[DFT-HSE06] UPa6N12 (R-3, No. 148): calculated band gap = 2.77 eV
[DFT-r2SCAN] SrGa7 (C2/m): width of hyperbolic range = 0.00 eV, mean interband ε2 from 800 to 2500 nm = 64
[DFT-r2SCAN] Zn5Mn2 (C2/c, No. 15): elastic constant (C46) = -3.1 GPa
[DFT-r2SCAN] V8NbHf3 (R3m, No. 160): mean Bader charge (Hf) = 0.98 e, mean Bader charge (Nb) = 0.17 e, mean Bader charge (V) = -0.39 e
[DFT-r2SCAN] ThLiRbTe3 (Cmcm, No. 63): r2SCAN gap without the coupling = 2.04 eV
[DFT-r2SCAN] Ga2Rh2Ca (I4/mmm, No. 139): bulk modulus = 100 GPa
[DFT-r2SCAN] Co12La2As7 (P-6, No. 174): mean Bader basin volume (La) = 19.1 Å³, mean Bader basin volume (Co) = 11.7 Å³, mean Bader basin volume (As) = 16.6 Å³
[r2SCAN+U] V2MnRb2O7 (P42/mnm, No. 136): largest spin moment within a sphere = 4.03 μB, best other order less best altermagnet = -0.1 meV per magnetic atom
[DFT-r2SCAN] SnGa3Pd4Sr2 (P-4m2, No. 115): field gradient Vzz (Sr) = 1.28 ×10²¹ V/m², field gradient's asymmetry (Sr) = 0.18, quadrupole coupling size (Sr) = 9.44 MHz, highest NQR line (Sr) = 1.57 MHz, field gradient Vzz (Sn) = -11.0 ×10²¹ V/m², field gradient's asymmetry (Sn) = 0.00
[DFT-r2SCAN] NpY2Li3S6 (C2/m, No. 12): energy of formation = -2.04 eV/atom
[DFT-r2SCAN] NiMnSi (P-62m, No. 189): reflectance (450 nm) = 49 %, reflectance (550 nm) = 47 %, reflectance (633 nm) = 48 %, reflectance (650 nm) = 49 %
[DFT-r2SCAN] Bi3Ag25O18 (P-3, No. 147): volume = 15.9 Å³/atom; vs observed: volume 15.77 Å³/atom (diffraction)